Simulation summary

orthorhombic V-Zn compound V5Zn (No. 65) by DFT-r2SCAN => volume 13.3 A^3/atom
rhombohedral NaYIn2Cl6 (sodium yttrium indium chloride) (No. 146) by PET-MAD-S 1.6 (machine-learned potential) => bulk modulus B 17 GPa
cubic Os-Ir compound OsIr7 (No. 225) by DFT-r2SCAN => electronic DOS in a window of about ±0.2 eV centered on the Fermi energy 0.828 states/eV per atom
HfS2Br2 (P-1) by HLE17 (remark: doubtful) => harmonic mean of the directional hole effective masses 2.470 mₑ
ferruccite (NaBF4) (No. 63) by DFT (LDA) => volume 10.6 A^3/atom [lab value: volume 12.11 Å³/atom (diffraction)]
hexagonal NaMgAs (sodium magnesium arsenide) (No. 187) by PET-MAD-S 1.6 (machine-learned potential) => volume 25.8 A^3/atom [lab value: NaMgAs (P4/nmm): volume 23.18 Å³/atom (diffraction)]
MgSn4SeTe4 (I4mm) by DFT-PBEsol (remark: without LO-TO splitting) => highest phonon wavenumber at q = 0 (without LO–TO splitting) 196 cm⁻¹
hexagonal TiMoTe4 (titanium molybdenum telluride) (No. 187) by DFT (LDA) => heat of formation -0.45 eV/atom
Bi2Se3 (P21/m) by AM05 (remark: doubtful) => average high-frequency dielectric constant 14.68, n_avg (long-wavelength limit, mean over directions) 3.831 [lab value: Bi2Se3 (R-3m): electronic permittivity 25.6 (in the basal plane, infrared reflectivity)]
tetragonal Ti2CuAs4 (titanium copper arsenide) (No. 115) by DFT-r2SCAN => room-temperature resistivity 34.3 μΩ·cm
cubic Mg-Li-Cu-Zn compound MgLiCuZn (No. 216) by DFT-HSE06 => volume 15.5 A^3/atom
triclinic AlScZnSe3Te (No. 1), keeping the ZnGaAlSe3Te lattice by DFT-PBEsol => total (electronic + ionic) dielectric constant 11.0
monoclinic ordered Hf0.5Ti0.5O3 (No. 6) by rVV10 (remark: doubtful) => CBM effective mass 3.54 mₑ
Rh2CuAl3 (P3m1) by DFT-HSE06 => heat of formation -0.37 eV/atom
orthorhombic Al2GaPAs2 (No. 71) by DFT-PBEsol => electronic DOS in a window of about ±0.2 eV centered on the Fermi energy 0.409 states/eV per atom, GH 36.06 GPa, E_VRH 95.68 GPa, Poisson's ratio (Hill) 0.327, longitudinal wave velocity of the polycrystalline aggregate 5.403 km/s, transverse elastic wave velocity in the polycrystal 2.742 km/s
rhombohedral TaW2N3 (tantalum tungsten nitride) (No. 155) by vdW-DF2 => volume 11.3 A^3/atom
Pt4S3O (I-42m) by DFT-r2SCAN => heat of formation -0.50 eV/atom
orthorhombic ordered AlP0.2As0.4Sb0.4 (No. 44) by DFT-HSE06 (remark: without LO-TO splitting) => highest phonon wavenumber at q = 0 (without LO–TO splitting) 414 cm⁻¹
monoclinic Ge3S5Se (No. 8) by DFT-HSE06 (remark: doubtful: it includes the strain energy of another functional's geometry) => heat of formation -0.21 eV/atom
trigonal Al4In2AsSb5 (No. 156) by Hartree-Fock => volume 31.2 A^3/atom
hexagonal GaGe5 (gallium germanide) (No. 187) by SevenNet-l3i5 (machine-learned potential) => volume 19.5 A^3/atom
PtAgCu (I4mm) by DFT-HSE06 (remark: doubtful) => avg. Fermi velocity vF 11.04 10⁵ m/s
trigonal Pt-Hg compound Pt3Hg2 (No. 164) by DFT-HSE06 => heat of formation 0.02 eV/atom
cubic Na-Ca-Bi compound NaCaBi (No. 216) by DFT-PBEsol => calculated minimum direct energy gap 1.072 eV
tetragonal Ni-Pt-Al compound NiPtAl2 (No. 123), +0.8% [001] uniaxial strain by DFT-r2SCAN => volume 13.2 A^3/atom
trigonal SrInAlGe2 (strontium indium aluminum germanide) (No. 156) by DFT-PBEsol => frequency of the lowest Γ-point optical mode (negative values denote imaginary frequencies) 61.95 cm⁻¹
orthorhombic RuYGeSi2 (No. 42) by DFT-PBEsol => electronic DOS in a window of about ±0.4 eV centered on the Fermi energy 0.353 states/eV per atom, highest zone-center phonon frequency of the computed cell 465.2 cm⁻¹
KSe (Immm) by WC => volume 35.8 A^3/atom
tetragonal Nb-Rh-Al compound NbRh2Al (No. 123) by RPA@r²SCAN => heat of formation -0.79 eV/atom
Zn2Pb2BiAsSb2 (P1) by DFT-r2SCAN => average nearest-neighbor distance around Bi (CN = 4) 2.861 angstrom
CaAu2Si (R-3m) by DFT-PBEsol (remark: doubtful) => room-temperature resistivity 29.6 μΩ·cm
orthorhombic MnCrB2 (manganese chromium boride) (No. 38), keeping the WCrB2 lattice by HISS => calculated bandgap energy 0.00 eV